## CsLiWO4 (caesium lithium tungstate) (#216)
SevenNet-l3i5 (machine-learned potential) results
shear modulus (VRH average): 11.15 GPa
E_Hill: 29.90 GPa
c11: 38.84 GPa
c12: 27.43 GPa
c44: 17.42 GPa
ν_VRH: 0.341

## Ge2PbSi (#160)
PET-OMat-S (machine-learned potential) results
shear modulus (VRH average): 23.12 GPa
E_Hill: 59.44 GPa
c11: 76.92 GPa
c12: 30.50 GPa
c13: 29.02 GPa
c33: 84.81 GPa

## F6Rb2Th (#189), on the lattice of K2ThF6
DFT (PBEsol) results
shear modulus (VRH average): 24.46 GPa
E_Hill: 65.82 GPa
c11: 98.12 GPa
c12: 62.21 GPa
c13: 42.53 GPa

## N2NbRu (#10)
PET-OMat-S (machine-learned potential) results
shear modulus (VRH average): 90.50 GPa
E_Hill: 243.1 GPa
ν_VRH: 0.343
aggregate compressional wave velocity VP: 6.530 km s⁻¹
transverse wave speed cT in a polycrystalline solid: 3.194 km s⁻¹
Debye temperature from elastic constants: 489.5 K

## BaFe2O6Pb (#123)
PET-OMat-S (machine-learned potential) results
shear modulus (VRH average): 69.16 GPa
E_Hill: 174.7 GPa
c11: 184.6 GPa
c12: 92.44 GPa
c13: 88.83 GPa
c33: 194.4 GPa

## Cd2MgS2Se (#156)
DFT (PBE) results
shear modulus (VRH average): 17.07 GPa
E_Hill: 46.05 GPa
c11: 78.81 GPa
c12: 38.88 GPa
c13: 33.97 GPa

## CGe3SnTa3 (#8)
SevenNet-0 (machine-learned potential) results
remark: doubtful: it relaxed to a cell whose proportions differ from the given one's by over 8%
shear modulus (VRH average): 25.46 GPa
E_Hill: 69.42 GPa
ν_VRH: 0.363
aggregate compressional wave velocity VP: 3.323 km s⁻¹
transverse wave speed cT in a polycrystalline solid: 1.539 km s⁻¹
Debye temperature from elastic constants: 199.9 K

## face-centered cubic ruthenium metal
PET-OMAD-S (machine-learned potential) results
shear modulus (VRH average): 204.7 GPa
E_Hill: 508.0 GPa
total energy relative to the hexagonal close-packed (A3) phase: 117.8 meV per atom
ν_VRH: 0.241
aggregate compressional wave velocity VP: 6.913 km s⁻¹
transverse wave speed cT in a polycrystalline solid: 4.038 km s⁻¹
measured: Ru (P63/mmc): shear modulus 191.1 GPa (single crystal, Hill average of measured single-crystal constants), Young's modulus 413.7 GPa (polycrystal, 293 K); Ru (hcp, P63/mmc): Poisson's ratio 0.251, longitudinal speed of sound 6530 m/s (293 K), transverse speed of sound 3.74 km/s

## C3Si2Zr (#156)
PET-MAD-S 1.6 (machine-learned potential) results
shear modulus (VRH average): 63.74 GPa
E_Hill: 170.4 GPa
c11: 344.8 GPa
c12: 77.71 GPa
c13: 84.43 GPa
c33: 388.7 GPa

## AlNbO4 (aluminium niobate) (#60)
SevenNet-0 (machine-learned potential) results
shear modulus (VRH average): 96.24 GPa
E_Hill: 252.6 GPa
ν_VRH: 0.312
aggregate compressional wave velocity VP: 8.481 km s⁻¹
transverse wave speed cT in a polycrystalline solid: 4.432 km s⁻¹
Debye temperature from elastic constants: 676.6 K

## C2NTaTi2 (#164)
PET-OMAD-S (machine-learned potential) results
shear modulus (VRH average): 171.2 GPa
E_Hill: 423.1 GPa
c11: 479.8 GPa
c12: 147.0 GPa
c13: 171.2 GPa
c33: 461.7 GPa

## Ir7Ni (#12)
GFN1-xTB (tight binding) results
shear modulus (VRH average): 93.93 GPa
E_Hill: 241.0 GPa
ν_VRH: 0.283
aggregate compressional wave velocity VP: 3.979 km s⁻¹
transverse wave speed cT in a polycrystalline solid: 2.189 km s⁻¹
Debye temperature from elastic constants: 295.4 K

## hexagonal tungsten silicide
PET-OMat-S (machine-learned potential) results
shear modulus (VRH average): 129.9 GPa
E_Hill: 324.1 GPa
c11: 395.9 GPa
c12: 84.41 GPa
c13: 150.6 GPa
c33: 368.9 GPa
measured: WSi2 (I4/mmm): shear modulus 204 GPa; WSi2 (tetragonal, I4/mmm): Young's modulus 438 GPa

## Ba2O6TiZr (#225)
rigid-ion Morse (force field) results
shear modulus (VRH average): 89.40 GPa
E_Hill: 228.1 GPa
c11: 263.5 GPa
c12: 122.8 GPa
c44: 105.0 GPa

## GaAlAsSb (Pmm2)
rev-vdW-DF2 results
shear modulus (VRH average): 33.05 GPa
E_Hill: 82.89 GPa
ν_VRH: 0.254
Vickers hardness HV from an empirical formula: 4.991 GPa
aggregate compressional wave velocity VP: 4.660 km s⁻¹
transverse wave speed cT in a polycrystalline solid: 2.677 km s⁻¹

## HfZr3AlN3 (P-6m2)
PET-OMAD-S (machine-learned potential) results
shear modulus (VRH average): 111.4 GPa
E_Hill: 275.7 GPa
c11: 318.7 GPa
c12: 103.3 GPa
c13: 111.0 GPa
c33: 291.0 GPa